* NbWS₄ (Pm): PBE+D3(BJ) length of lattice vector a 5.615 Å, lattice parameter b 3.233 Å, cell parameter along the c axis 6.176 Å, crystallographic density D_x 6.296 g/cm3, average nearest-neighbour interatomic distance 2.418 Å, interaxial angle β in the conventional cell 107.7 deg
* ordered W₀.₅Mo₀.₅Te₂ (P6̄m2), P_{Te} defect (next to 3 W), 1 in 16: rev-vdW-DF2 length of lattice vector a 3.524 Å, cell parameter along the c axis 13.90 Å, average distance from the dopant site to its 3 nearest neighbors 2.417 Å, relative change in volume per atom -1.890 %
* Al₃As₂P (P3m1): r2SCAN length of lattice vector a 3.966 Å, cell parameter along the c axis 9.711 Å
* TaNb₂C₃ (P3̄m1): PBEsol length of lattice vector a 3.144 Å, cell parameter along the c axis 7.705 Å, crystallographic density D_x 10.14 g/cm3, average nearest-neighbour interatomic distance 2.217 Å, shortest interatomic contact 2.216 Å
* CsCuO₂ (Cmcm): PBEsol length of lattice vector a 5.260 Å, lattice parameter b 11.99 Å, cell parameter along the c axis 5.451 Å [observed: a = 5.22, b = 12.19, c = 5.43 Å (diffraction, on the paper's own axes)]
* BN, Zn substituting for B in a sheet, under +1.6% of biaxial strain in its plane, 1 in 16: PBEsol length of lattice vector a 2.544 Å, thickness between the outermost atoms 1.221 Å, average distance from the dopant site to its 3 nearest neighbors 1.825 Å, relative variation of the area per atom 0.000 %
* ordered Hf₁.₅Ti₀.₅CN (P4mm): PBE length of lattice vector a 3.217 Å, cell parameter along the c axis 9.054 Å, crystallographic density D_x 11.26 g/cm3, average nearest-neighbour interatomic distance 2.200 Å, shortest interatomic contact 2.103 Å
* ordered Hf₀.₅Ti₀.₅O₂ (P2₁), Nb_{Ti} defect, 25% Nb: PBEsol length of lattice vector a 4.871 Å, lattice parameter b 4.945 Å, cell parameter along the c axis 5.122 Å, average distance from the dopant site to its 7 nearest neighbors 2.059 Å, relative change in volume per atom 1.662 %
* ordered SnS₁.₅Te₀.₅ (Ima2), Al_{Sn} defect (next to 4 S and 2 Te), 1 in 8: PBE length of lattice vector a 7.362 Å, lattice parameter b 10.94 Å, cell parameter along the c axis 7.619 Å, average distance from the dopant site to its 6 nearest neighbors 2.588 Å, relative change in volume per atom -4.333 %
* iron (Fm3̄m): PBEsol (remark: doubtful) length of lattice vector a 3.402 Å, crystallographic density D_x 9.417 g/cm3, average nearest-neighbour interatomic distance 2.406 Å, Fe–neighbour distance averaged over the 12 closest atoms 2.406 Å [observed: Fe (Fm-3m): a = 3.577 Å (nanostructure); Fe (Im-3m): density 7800 kg/m³, or 7.8 g/cm³ (purified)]
* NbWSe₄ (Cm): PBE+D3(BJ) length of lattice vector a 12.59 Å, lattice parameter b 3.358 Å, cell parameter along the c axis 5.815 Å, crystallographic density D_x 8.108 g/cm3, average nearest-neighbour interatomic distance 2.546 Å, interaxial angle β in the conventional cell 98.95 deg
* ReBiO₄ (Cmcm): LDA length of lattice vector a 3.831 Å, lattice parameter b 14.96 Å, cell parameter along the c axis 5.468 Å [observed: a = 3.839, b = 14.914, c = 5.534 Å (diffraction, on the paper's own axes)]
* Si7C (P-4m2): PBEsol length of lattice vector a 3.642 Å, cell parameter along the c axis 10.41 Å
* Cd₃Zn₃TeS₂Se₃ (P31m): PBE length of lattice vector a 7.260 Å, cell parameter along the c axis 6.906 Å, crystallographic density D_x 5.068 g/cm3, average nearest-neighbour interatomic distance 2.491 Å, shortest interatomic contact 2.364 Å
* niobium phosphide (I4₁md): PBE length of lattice vector a 3.345 Å, cell parameter along the c axis 11.41 Å [observed: a = 3.34, c = 11.408 Å (β)]
* CaHfNi₁₀ (P6/mmm), Cd_{Ni} defect (site 1 of 3), 10% Cd: PBEsol length of lattice vector a 4.806 Å, cell parameter along the c axis 8.022 Å, average distance from the dopant site to its 6 nearest neighbors 2.539 Å, relative change in volume per atom 6.314 %